Calculated properties

[r2SCAN meta-GGA] Rb2Ba2(O2)3 (I213): cell volume per atom = 18 Å³/atom
[r2SCAN meta-GGA] CsCl-type LuHg (Pm-3m): cell volume per atom = 24 Å³/atom; vs experimental value: volume 23.46 Å³/atom (diffraction)
[r2SCAN+rVV10] Ba5Te3F4 (P4/mmm): cell volume per atom = 28 Å³/atom
[r2SCAN meta-GGA] monoclinic KVTcO5 (C2/c, no. 15): cell volume per atom = 14 Å³/atom
[r2SCAN meta-GGA] AgBiO2 (P21/m): cell volume per atom = 18 Å³/atom
[r2SCAN+U] rhombohedral AlCr3O6 (R3, no. 146): cell volume per atom = 9 Å³/atom
[r2SCAN meta-GGA] monoclinic TiSn2O4 (P21/c, no. 14): cell volume per atom = 16 Å³/atom
[r2SCAN+rVV10] Mg2HgSb2 (P3m1): cell volume per atom = 26 Å³/atom